Calculated properties

Task: estimate the EAM (force field) result for Fe2NiPt (space group Cmmm).
Answer: mean atomic volume 12 Å3/atom

Q: What does PET-OMat-S (machine-learned potential) give for As6In7P (space group R3)?
A: The bulk modulus B0 is 49 GPa.

Task: estimate the GGA-PBEsol result for Co4NiSi10 (space group Immm) (+3.6% shear deformation between [100] and [001]).
Answer: mean NN distance 2.290 Å, shortest Si–neighbor distance in the first coordination shell 2.281 Å and first-shell Si bond distance (max.) 2.738 Å

Q: What does RPBE give for ordered CrP0.5As0.5 (space group P-6m2)?
A: The magnetic moment per atom is 1.2 μ_B/atom.

Task: estimate the PBE+D3(BJ) result for ZnCd3Se4 (space group I-42m) (-0.8% uniaxial strain along [110]).
Answer: E_strain 0.139 meV per atom and uniaxial stress (tension positive) -0.238 GPa

Task: estimate the MS2 result for δ-AuSn (space group P63/mmc) (-1% strain applied along the [1-100] axis).
Answer: average DOS within approximately ±0.2 eV of the Fermi level 0.333 states/eV per atom and mean Fermi speed 11.28 10⁵ m/s

Q: What does GGA-PBE give for FFe2H (space group P-4m2) (at a pressure of 6 GPa) (remark: doubtful)?
A: The maximum local spin moment is 2.698 Bohr magnetons.

Task: estimate the GGA-PBE result for MgInAlO4 (space group Imma) (on the lattice of CdInAlO4).
Answer: mean NN distance 2.045 Å and ⟨dNN⟩ (Mg site, 4-fold coordination) 2.118 Å

Q: What does r²SCAN give for wurtzite CdTe (space group P63mc)?
A: The VRH shear modulus G is 13.69 GPa, the VRH Young's modulus is 36.88 GPa, the C11 is 59.42 GPa, the C12 is 32.89 GPa and the C13 is 26.65 GPa.
In the lab, CdTe (F-43m) shows a shear modulus of 14.2 GPa. In the lab, CdTe (zincblende, F-43m) shows a Young's modulus of 37 GPa.

Q: What does WC give for NbO10TaV2 (space group Pm)?
A: The CBM effective mass is 1.26 m_0.

Q: What does revTPSS give for GeHfO8Si2 (space group Pmmm)?
A: The calculated electronic band gap is 1.8 eV.

Q: What does PW91 give for Fe3Co2Pd (space group P4/mmm) (on the lattice of Fe3Co2Ni)?
A: The magnetic moment per atom is 2.0 μ_B/atom.

Task: estimate the GGA-PBE result for Y3Pt2Ga9 (space group Immm) (+1% biaxial strain in the (100) plane).
Answer: a-axis lattice constant 4.187 Å, cell parameter along the b axis 10.20 Å, length of lattice vector c 12.46 Å, mass density 8.017 g/cm^3, mean NN distance 2.707 Å and shortest Pt–neighbor distance in the first coordination shell 2.576 Å

Q: What does LDA+U give for Ca3MnO4 (space group C2/m) ((010)-plane biaxial strain: +0.5%)?
A: The mean atomic volume is 12 Å3/atom.

Q: What does GGA-PBEsol give for an atomically thin sheet of ordered W0.5Mo0.5S2?
A: The conduction band minimum below the vacuum level is 4.1 eV.

Task: estimate the GGA-PBE result for ordered Sn0.75Si0.25C (space group P-43m) (remark: without LO-TO splitting).
Answer: highest optical phonon frequency at Γ 672 1/cm

Q: What does GGA-PBE give for AsIn2N (space group P3m1) ((0001)-plane biaxial strain: -0.75%)?
A: The a-axis lattice constant is 3.908 Å, the length of lattice vector c is 19.92 Å, the mass density is 6.024 g/cm^3, the mean NN distance is 2.334 Å, the shortest In–neighbor distance in the first coordination shell is 2.180 Å and the first-shell In bond distance (max.) is 2.633 Å.

Q: What does GGA-PBEsol give for BBe2F2KO3 (space group R32) (R32 phase prior to relaxation)?
A: The mean atomic volume is 12 Å3/atom.
Measurements on it find a volume of 11.78 Å³/atom (diffraction).

Q: What does optB88-vdW give for AsBrZn2 (space group R3m) (+2.25% shear deformation between [0001] and [1-100])?
A: The E_strain is 0.285 meV per atom and the tangential stress is 0.126 GPa.

Task: estimate the GFN1-xTB (tight binding) result for anatase O2Ti (space group I41/amd) (+2% biaxial strain in (001), no Poisson relaxation).
Answer: E_strain 8.600 meV per atom and mean in-plane normal stress in the tension-positive convention 6.357 GPa

Q: What does RPBE give for CdMg5O6 (space group P2/m)?
A: The harmonic average of the effective mass of holes over crystal directions is 1.166 m_0.

Task: estimate the GGA-PBEsol result for CaPbHf2O6 (space group P4/mmm) (on the lattice of SrPbHf2O6) (remark: doubtful).
Answer: harmonic average of the effective mass of holes over crystal directions 1.841 m_0

Q: What does GGA-PBE give for zinc-blende GaSb (space group F-43m) (-1.5% uniaxial strain along [110])?
A: The mean atomic volume is 30 Å3/atom.

Task: estimate the GGA-PBEsol result for NbSe8V2W (space group Imm2).
Answer: mean atomic volume 21 Å3/atom